compound, space group, system, functional, calculated E_gap [eV], observed
Al2 Ga1 N4 Sc1, "C2/m, #12", -, HSE06 hybrid DFT, 3.1, -
Ag4 Au4 Pb1, "I4/mmm, #139", -, r2SCAN meta-GGA, 0.0, -
Lu1 N2 Y1, "P-3m1, #164", under 8 GPa, optB88-vdW, 0.0, -
S4 Sn1 Te1, "P2/m, #10", shear strain of +1.5% between the [100] and [010] directions, r2SCAN+D3(BJ), 0.9, -
Ge1 Li1 P1, "P63mc, #186", -, GW (G₀W₀@HSE06), 1.0, -
As1 Ca1 Rh1, "P213, #198", under 6 GPa, PBEsol+DMFT, 0.0, -
Al2 Ga2 Sc1, "I4/mmm, #139", in the unit cell of YbGa2Al2, DFT (PBEsol), 0.0, -
B20 CoGe, "P213, #198", -, HSE06 hybrid DFT, 0.0, "band gap = 0 eV (metallic, no gap)"